Simulation summary

r2SCAN meta-GGA predicts that Mg3SSe2 [P3m1] has a mean atomic volume of 25.0 Å^3/atom.
r2SCAN meta-GGA predicts that Al2In2AsSb3 [Pmm2, no. 25] has a mean atomic volume of 30.4 Å^3/atom.
rVV10 gives CdTlFCl2 [P2_1/m, no. 11] a mean atomic volume of 24.7 Å^3/atom.
DFT (PBEsol) predicts that Mg3Cu2Ag3 [P-62m] has a mean atomic volume of 16.3 Å^3/atom.
r2SCAN meta-GGA predicts that Sn2GeSi [C2, no. 5] (-1.2% uniaxial strain along [100]) has a mean atomic volume of 27.5 Å^3/atom.
PBEsol+D3(BJ) gives GaCuSeTe [I2_12_12_1, no. 24] a mean atomic volume of 23.4 Å^3/atom.
MS-PBEl gives ZrSrP2O8 [P-3m1, no. 164] a mean atomic volume of 14.7 Å^3/atom.
DFT (PBEsol) gives ZnCd4S5 [I-4m2, no. 119] a mean atomic volume of 23.5 Å^3/atom.
DFT (PBEsol) predicts that Li3Pt [Pmmm, no. 47] has a mean atomic volume of 14.3 Å^3/atom.
PBE0-1/3+SOC predicts that PbAlO3 [P-31m, no. 162] has a mean atomic volume of 14.4 Å^3/atom.
r2SCAN-L gives ZrS (zirconium monosulfide) [P4/nmm, no. 129] a mean atomic volume of 18.0 Å^3/atom. In the lab, it shows a volume of 19.88 Å³/atom (diffraction).
SCAN+rVV10 gives Ba2SH2 [P-3m1] a mean atomic volume of 25.5 Å^3/atom.
SG4 gives Zn4SSe3 [P-4m2, no. 115] a mean atomic volume of 21.6 Å^3/atom.
DFT-LDA gives Sn3Si2Ge [Imm2, no. 44] (-0.5% biaxial strain in the (001) plane) a mean atomic volume of 26.0 Å^3/atom.
r2SCAN meta-GGA gives PtRh5 [Cmmm, no. 65] a mean atomic volume of 14.0 Å^3/atom.
MACE-MPA-0 (machine-learned potential) predicts that Pb4Sn2S3Se3 [C2/m] has a mean atomic volume of 28.0 Å^3/atom.